Computed values

- Sc3Zr (C2/m), Lu substituting for Sc (site 1 of 3), 1 in 24: PET-OMAD-S (machine-learned potential) substitutional energy 0.22 eV
- MgLa2IrO6 (P21/c), (010) surface, 5.6 Å film: HISS largest on-site spin moment 0.586 Bohr magnetons
- Ni$_{5}$Co$_{6}$Ir (Immm, no. 71): DFT-LDA magnetization M 1.13 μB/atom
- D019 Ir$_{3}$W (P6$_{3}$/mmc, no. 194): r²SCAN unit-cell parameter a 5.509 Å, unit-cell parameter c 4.397 Å; vs experiment: a = 5.499, c = 4.394 Å (powder, time-of-flight neutron diffraction)
- MnZnY$_{2}$O$_{6}$ (C2/m, no. 12), neutral O$_\text{i}$ center, simulation box of 40 atoms: r²SCAN net μ$_{spin}$ per cell 14 Bohr magnetons, largest on-site spin moment 2.612 Bohr magnetons
- Ag7Au2 (C2/m): HISS calculated energy gap 0.00 eV
- CdZn2Se3 (P3m1), Al substituting for Cd, 1 in 4: GGA-PBEsol unit-cell parameter a 4.080 Å, unit-cell parameter c 10.08 Å, average of the 4 shortest interatomic distances from the doping site 2.430 Å, per-atom volume change ΔV/V$_{0}$ -0.183 %
- Ga$_{2}$Mo$_{2}$Ti(101) slab (P4/mbm, no. 127), 9.1 Å thick film: r2SCAN-L (remark: doubtful: the cells may differ in a second way, such as a distortion that only some of them made, so their differences needn't come from the stated change) work function φ 3.90 eV
- ordered Ta$_{0.5}$Nb$_{0.5}$P$_{2}$ (P-1, no. 2): MACE-MPA-0 (machine-learned potential) shear sound speed (polycrystalline) 3.333 km/s, Debye temperature derived from elastic moduli 440.0 K
- ordered GaP$_{0.75}$Sb$_{0.25}$ (P3m1, no. 156), neutral P$_\text{i}$ center, relative to the pure elements, supercell of 32 atoms: HSE (remark: doubtful: it includes the strain energy of another functional's geometry) ΔE$_{f}$ 2.89 eV
- CuY$_{2}$Te(110) slab (Cmcm, no. 63), 7.9 Å thick film: GGA-PBEsol work function φ 3.04 eV
- ordered Hf$_{2.5}$Zr$_{0.5}$Co (Cm, no. 8): HSE12s electronic density of states near the Fermi level (within about 0.4 eV) 0.837 states/eV per atom, mixing energy relative to Zr$_{3}$Co and Hf$_{3}$Co in the Cmcm structure -1.571 meV per atom